{"compound": "SmCo2P2", "space_group": "I4/mmm", "system": "+1.6% uniaxial strain along [001], other dimensions held", "method": "BEEF-vdW", "net magnetic moment μ [Bohr magnetons per atom]": 1.44}
{"compound": "Y2Pt4ZnGa3", "space_group": "P-4m2", "system": "-3.6% [110] uniaxial strain, lateral dimensions fixed", "method": "LDA", "near-Fermi-level density of states (DOS, window half-width ≈ 0.2 eV) [states/eV per atom]": 0.427}
{"compound": "Zn6TiO8", "space_group": "Fm-3m", "method": "PBEsol", "orientationally averaged effective hole mass (harmonic average) [m_0]": 0.857}
{"compound": "Pd8SbP2", "space_group": "C2/m", "system": "-1.5% (100) biaxial strain", "method": "LDA", "near-Fermi-level density of states (DOS, window half-width ≈ 0.4 eV) [states/eV per atom]": 0.380}
{"compound": "low-temperature orthorhombic La2NiO4", "method": "PBEsol", "remark": "doubtful: it relaxed to a cell whose proportions differ from the given one's by over 8%", "net magnetic moment μ [Bohr magnetons per atom]": 0.08}
{"compound": "Li2CaNb2O7", "space_group": "I4/mmm", "method": "SevenNet-0 (machine-learned potential)", "mean atomic volume [A^3/atom]": 12.2}
{"compound": "C6H3F3", "space_group": "C2/c", "method": "rVV10", "remark": "without LO-TO splitting", "highest-frequency Γ mode without LO–TO splitting [1/cm]": 3156}
{"compound": "C2H4O2SSe", "space_group": "Pc", "method": "PET-OMat-S+D3(BJ) (machine-learned potential)", "mean atomic volume [A^3/atom]": 11.5, "experiment": "volume = 11.87 Å³/atom (173 K, diffraction)"}
{"compound": "Zn6SnS3Se4", "space_group": "Cm", "method": "PBEsol", "remark": "doubtful", "electron effective mass [m_0]": 1.06}
{"compound": "K4CuBr5", "space_group": "R3m", "method": "r²SCAN", "electron effective mass [m_0]": 0.53}
{"compound": "GaAl4N2P3", "space_group": "I-4m2", "system": "[001] axis strained uniaxially by +0.5%", "method": "TM", "strain-induced change in total energy [meV atom⁻¹]": 0.097, "σ_uniaxial (tensile > 0) [GPa]": 0.412}
{"compound": "Li3PO4", "space_group": "Pnma", "method": "HSE06", "calculated band-gap energy [eV]": 7.89, "experiment": "optical gap = 8.16 eV (single crystal, 293 K, optical absorption edge at K = 100 cm-1)"}
{"compound": "Al4N3P", "space_group": "R3m", "method": "MS0", "power reflection coefficient at 589 nm [%]": 14.89, "n at 589 nm": 2.235, "absorption index k at 589 nm": 0.201, "n at 193 nm": 2.747, "absorption index k at 193 nm": 1.558}
{"compound": "hexagonal ZnSe", "system": "from an initial WZ structure", "method": "r²SCAN", "crystal density [g/cm3]": 5.267, "average nearest-neighbor distance [Å]": 2.453, "a [Å]": 3.999, "length of lattice vector c [Å]": 6.571, "minimum distance from Zn to any other atom [Å]": 2.453, "experiment": "density = 5.266 g/cm³ (wurtzite), a = 3.996, c = 6.53 Å (hexagonal)"}
{"compound": "WIrCoCu", "space_group": "F-43m", "method": "PBEsol+SOC", "near-Fermi-level density of states (DOS, window half-width ≈ 0.2 eV) [states/eV per atom]": 0.634, "highest spin magnetic moment among all atomic sites [μB]": 0.897, "magnitude of the largest atomic orbital magnetic moment [μB]": 0.028}
{"compound": "AuPd2CoSn2", "space_group": "P3m1", "method": "PET-OMat-S (machine-learned potential)", "C44 [GPa]": 17.84, "VRH Poisson's ratio": 0.411, "polycrystalline P-wave velocity [km s⁻¹]": 3.665, "transverse elastic wave velocity in the polycrystal [km s⁻¹]": 1.425, "elastic-constant Debye temperature TD [K]": 187.1}
{"compound": "TiTaFeCo", "space_group": "F-43m", "method": "LDA (VWN)", "net magnetic moment μ [Bohr magnetons per atom]": 0.30}
{"compound": "Fe6CdSi", "space_group": "R-3m", "system": "NSP calculation", "method": "LAK", "near-Fermi-level density of states (DOS, window half-width ≈ 0.2 eV) [states/eV per atom]": 1.524}
{"compound": "Nb2Ni7", "space_group": "C2/m", "system": "+4.5% shear deformation between [100] and [010]", "method": "r²SCAN", "near-Fermi-level density of states (DOS, window half-width ≈ 0.2 eV) [states/eV per atom]": 0.726, "strain-induced change in total energy [meV atom⁻¹]": 8.650, "shear stress [GPa]": 5.161}
{"compound": "NbMo3S4Se4", "space_group": "P-6m2", "method": "GFN1-xTB (tight binding)", "remark": "doubtful: it relaxed to a cell whose proportions differ from the given one's by over 8%", "mean atomic volume [A^3/atom]": 18.4}
{"compound": "Mg3CuO4", "space_group": "Cmmm", "method": "HISS", "net magnetic moment μ [Bohr magnetons per atom]": 0.12}
{"compound": "ZnPbTi4N2", "space_group": "P-6m2", "system": "+1.6% biaxial strain in the (0001) plane, other dimensions held", "method": "CHGNet 0.3.0 (machine-learned potential)", "strain-induced change in total energy [meV atom⁻¹]": 6.718, "average in-plane stress (tensile positive) [GPa]": 4.385}
{"compound": "Na5TlFeO4", "space_group": "Cc", "method": "PBE+U", "net magnetic moment μ [Bohr magnetons per atom]": 0.00}
{"compound": "Ni2Mo3O8", "space_group": "P6_3mc", "system": "+2% (0001) biaxial strain", "method": "PBEsol", "remark": "doubtful: this method may have relaxed the cell to another structure than the given one", "net magnetic moment μ [Bohr magnetons per atom]": 0.29}
{"compound": "hexagonal Cr2N", "method": "HSE06", "calculated band-gap energy [eV]": 0.00, "experiment": "band gap = 0 eV (metallic, no gap)"}
{"compound": "NiNb2O6", "space_group": "P-421m", "method": "PBEsol", "electron effective mass [m_0]": 5.38}
{"compound": "UPtSb", "space_group": "P63/mmc", "method": "PBEsol", "remark": "doubtful: this method may have relaxed the cell to another structure than the given one", "crystal density [g/cm3]": 15.49, "average nearest-neighbor distance [Å]": 2.808, "a [Å]": 4.945, "length of lattice vector c [Å]": 5.616, "mean bond length between the Pt site and its 11 nearest neighbours [Å]": 3.025}
{"compound": "Cl", "space_group": "Pbca", "system": "pressurized to 6 GPa", "method": "r2SCAN+rVV10", "orientationally averaged effective hole mass (harmonic average) [m_0]": 1.476}
{"compound": "FeSi2", "space_group": "I4/mmm", "method": "r²SCAN", "mean atomic volume [A^3/atom]": 12.0, "experiment": "FeSi2 (P4/mmm): volume = 12.47 Å³/atom (diffraction)"}
{"compound": "HfCoNiSi3", "space_group": "R3m", "system": "+0.5% (0001) biaxial strain", "method": "SCAN", "near-Fermi-level density of states (DOS, window half-width ≈ 0.2 eV) [states/eV per atom]": 0.328}
{"compound": "C5H8F4N2O", "space_group": "C2/c", "system": "+0.75% biaxial strain in the (001) plane", "method": "r2SCAN+D3(BJ)", "largest N–ligand distance in the first coordination shell [Å]": 1.464}
{"compound": "CsHgN3O6", "space_group": "R3", "method": "rSCAN", "electron effective mass [m_0]": 0.44}